{"formula": "In4SbP3", "sg": "I-42m", "xc": "r²SCAN+rVV10", "bulk elastic modulus [GPa]": 63}
{"formula": "ScNi3", "sg": "Cmcm", "xc": "DFT-r2SCAN", "bulk elastic modulus [GPa]": 161}
{"formula": "MnFe6Si", "sg": "Pm-3", "xc": "DFT-r2SCAN", "bulk elastic modulus [GPa]": 148}
{"formula": "Hf12Os9Ag5", "sg": "Cmmm", "xc": "DFT-r2SCAN", "bulk elastic modulus [GPa]": 186}
{"formula": "Zr4As3", "sg": "I-43d", "xc": "DFT-r2SCAN", "bulk elastic modulus [GPa]": 135}
{"formula": "Ta6B4C5", "sg": "C2/m", "xc": "DFT-r2SCAN", "bulk elastic modulus [GPa]": 320}
{"formula": "TaB", "sg": "I41/amd", "xc": "DFT-r2SCAN", "bulk elastic modulus [GPa]": 301, "experiment": "TaB (Cmcm): bulk modulus = 302 GPa (compression measurement)"}
{"formula": "ScMgZrNb2Al5", "sg": "R-3m", "xc": "DFT-r2SCAN", "bulk elastic modulus [GPa]": 113}
{"formula": "alpha-NaAlO2", "xc": "DFT-r2SCAN", "bulk elastic modulus [GPa]": 155}
{"formula": "Pt6Ga5Sn", "sg": "P-62m", "xc": "DFT-PBEsol", "bulk elastic modulus [GPa]": 155}
{"formula": "CuScS2", "sg": "C2/m", "xc": "DFT-r2SCAN", "bulk elastic modulus [GPa]": 77}
{"formula": "Nb4Os4SnSb3", "sg": "P-43m", "xc": "DFT-r2SCAN", "bulk elastic modulus [GPa]": 193}
{"formula": "Hf4Zr2Sn3N4", "sg": "Pmm2", "xc": "DFT-r2SCAN", "bulk elastic modulus [GPa]": 156}
{"formula": "Al5As3Se3", "sg": "Pmc21", "xc": "r²SCAN+rVV10", "bulk elastic modulus [GPa]": 53}
{"formula": "Ga2S3", "sg": "Iba2", "xc": "DFT-r2SCAN", "bulk elastic modulus [GPa]": 29, "experiment": "Ga2S3 (Cc): bulk modulus = 49 GPa (powder, high-pressure X-ray diffraction data of Lai et al.)"}
{"formula": "FeIn15P16", "sg": "I-43m", "xc": "r²SCAN+rVV10", "bulk elastic modulus [GPa]": 71}
{"formula": "Mg4TiGe3As8", "sg": "P-4", "xc": "DFT-r2SCAN", "bulk elastic modulus [GPa]": 59}
{"formula": "Zn4B6O13", "sg": "I-43m", "xc": "DFT-r2SCAN", "bulk elastic modulus [GPa]": 201, "experiment": "bulk modulus = 196 GPa (from ultrasonic elastic constants)"}
{"formula": "Mg2VO5", "sg": "Pnnm", "xc": "r²SCAN+U", "bulk elastic modulus [GPa]": 82}
{"formula": "CsYZnTe3", "sg": "Cmcm", "xc": "r²SCAN+rVV10", "bulk elastic modulus [GPa]": 23}
{"formula": "LiCuMgSiSe2S2", "sg": "P-421m", "xc": "DFT-r2SCAN", "bulk elastic modulus [GPa]": 52}
{"formula": "Sr2GeO4", "sg": "Fddd", "xc": "DFT-r2SCAN", "bulk elastic modulus [GPa]": 87}
{"formula": "CsBe4As3", "sg": "P4/mmm", "xc": "r²SCAN+rVV10", "bulk elastic modulus [GPa]": 52}
{"formula": "Li2MgB4C4", "sg": "P21/m", "xc": "r²SCAN+rVV10", "bulk elastic modulus [GPa]": 159}
{"formula": "Ba9Pd6O2", "sg": "R-3", "xc": "DFT-PBEsol", "bulk elastic modulus [GPa]": 31}
{"formula": "NaLuTe2", "sg": "R-3m", "xc": "r²SCAN+rVV10", "bulk elastic modulus [GPa]": 36}
{"formula": "PdPt2Sn3S3", "sg": "Pca21", "xc": "r²SCAN+rVV10", "bulk elastic modulus [GPa]": 125}
{"formula": "ScHfBi2", "sg": "P-3m1", "xc": "r²SCAN+rVV10", "bulk elastic modulus [GPa]": 77}
{"formula": "Ca3GaO", "sg": "Pm-3m", "xc": "DFT-r2SCAN", "bulk elastic modulus [GPa]": 56}
{"formula": "BiAlS3", "sg": "Pm", "xc": "r²SCAN+rVV10", "bulk elastic modulus [GPa]": 34}
{"formula": "Mn3Rh4PdAgIn3", "sg": "P4/nmm", "xc": "DFT-r2SCAN", "bulk elastic modulus [GPa]": 141}
{"formula": "Cs2La2Ti3O10", "sg": "I4/mmm", "xc": "DFT-r2SCAN", "bulk elastic modulus [GPa]": 67}